{"compound": "trigonal Ga₂Se₃", "space_group": "P3̄m1, trigonal", "method": "r²SCAN+rVV10", "net magnetization [μB/atom]": 0.00}
{"compound": "Hf3NiGe3", "space_group": "C2/m", "method": "PBEsol", "bulk elastic modulus [GPa]": 156}
{"compound": "calcite CaCO₃", "method": "HSE06", "formation energy per atom [eV atom⁻¹]": -2.35, "experiment": "formation enthalpy = -1207.6 kJ/mol (298 K)"}
{"compound": "triclinic Sr₅Ti₂N₆", "space_group": "P1̄, triclinic", "system": "neutral N-site vacancy (V_N)", "method": "r2SCAN", "change in net spin moment caused by a single vacancy [μB]": 1}
{"compound": "Ba3GaN3", "space_group": "P63/m", "system": "neutral N vacancy, N-rich", "method": "r2SCAN", "E_form [eV]": 0.88}
{"compound": "InGa3Se4", "space_group": "P3m1", "method": "r²SCAN+rVV10", "net magnetization [μB/atom]": 0.00}
{"compound": "hexagonal ZrBi", "space_group": "P6₃/mmc, hexagonal", "method": "r2SCAN", "calculated density [g/cc]": 9.30, "E_compound − E_competing phases [meV atom⁻¹]": 85, "cohesive energy of the solid [eV atom⁻¹]": 4.38, "D(EF) [per eV per atom]": 0.49}
{"compound": "NbO", "space_group": "Pm-3m", "system": "face: (1 0 0), rich: O", "method": "r2SCAN", "surface energy of the most stable (100) termination in the O-rich limit [J m⁻²]": 0.67, "work function of the most stable (100) termination in the O-rich limit [eV]": 3.05}
{"compound": "K3Ni2O4", "space_group": "Cmcm", "method": "r²SCAN+U+rVV10", "average volume per atom [Å³ per atom]": 15.6, "experiment": "volume = 16.02 Å³/atom (diffraction)"}
{"compound": "Ba3La2O6", "space_group": "P-3m1", "system": "(01-12) surface", "method": "r2SCAN", "surface energy γ [J m⁻²]": 0.63}
{"compound": "wolframite-type ScTaO4", "space_group": "P2/c", "method": "r2SCAN", "formation energy per atom [eV atom⁻¹]": -3.48}
{"compound": "tetragonal Fe₅Al₂Ge", "space_group": "I4/mmm, tetragonal", "method": "r2SCAN", "maximum on-site magnetic moment [μB]": 2.66, "magnetic polarization J [T]": 0.00, "spin polarization ratio at the Fermi energy (absolute value) [%]": 0.00, "E(lowest non-FM order) − E(FM) [meV per magnetic atom]": -32}
{"compound": "monoclinic V₂O₃(SeO₄)₂", "space_group": "C2/c, monoclinic", "method": "HSE06", "theoretical electronic band gap [eV]": 3.73}
{"compound": "tetragonal SrAl₂Te₄", "space_group": "I422, tetragonal", "method": "HSE06", "theoretical electronic band gap [eV]": 2.22}
{"compound": "hexagonal SmRh₂Zn₃", "space_group": "P6/mmm, hexagonal", "system": "(0001) facet, sites: 1", "method": "RPA, on RPBE's structures", "oxygen adsorption energy in the random phase approximation [eV]": -0.78}
{"compound": "ZnSiAsP", "space_group": "Cc", "method": "r2SCAN", "formation energy per atom [eV atom⁻¹]": -0.34}
{"compound": "Cd2ZnTe2Se", "space_group": "Cmc21", "method": "HSE06", "formation energy per atom [eV atom⁻¹]": -0.65}
{"compound": "orthorhombic Mo₂Cr", "space_group": "Cmcm, orthorhombic", "method": "r2SCAN", "average volume per atom [Å³ per atom]": 14.5}
{"compound": "RuTa11N12", "space_group": "R32", "method": "r2SCAN", "remark": "the magnetic order is undecided", "maximum on-site magnetic moment [μB]": 1.41, "magnetic polarization J [T]": 0.00, "spin polarization ratio at the Fermi energy (absolute value) [%]": 0.00}
{"compound": "tetragonal AgIn₃P₂Te₂", "space_group": "P4̄m2, tetragonal", "method": "r²SCAN+rVV10", "calculated density [g/cc]": 5.47, "E_compound − E_competing phases [meV atom⁻¹]": 25, "cohesive energy of the solid [eV atom⁻¹]": 3.22}
{"compound": "spinel ZnSc₂Se₄", "system": "(311) facet", "method": "r2SCAN", "surface energy γ [J m⁻²]": 0.62}
{"compound": "γ-CoV₂O₆", "system": "(120) facet", "method": "r²SCAN+U", "remark": "perhaps lowered by a distortion", "surface energy γ [J m⁻²]": 0.69}
{"compound": "tetragonal HfTe₄", "space_group": "P4/mcc, tetragonal", "system": "(110) facet", "method": "r²SCAN+rVV10", "surface energy γ [J m⁻²]": 0.29}
{"compound": "BiFeSb14Te24", "space_group": "Cm", "method": "r²SCAN+rVV10", "maximum on-site magnetic moment [μB]": 3.61, "magnetic polarization J [T]": 0.00, "E(lowest non-FM order) − E(FM) [meV per magnetic atom]": -14}